CrOCl, sheet by r²SCAN → IP 6.47 eV
wurtzite BAs (P63mc) by PBE0@PBE → calculated minimum vertical band gap 3.675 eV; vs experiment: BAs (zinc blende, F-43m): smallest direct gap 4.12 eV (300 K, spectroscopic ellipsometry)
CdS (P6_3mc), biaxially strained by +1% in the (10-10) plane by HSE06@PBE → calculated minimum vertical band gap 1.978 eV; vs experiment: unstrained CdS (sphalerite, F-43m): band gap 2.42 eV (298 K)
GaAl4BN6 (Cm), under 9 GPa pressure by PBE → longest N–X distance (X = first-shell neighbor) 1.943 Å, volume change -4.004 %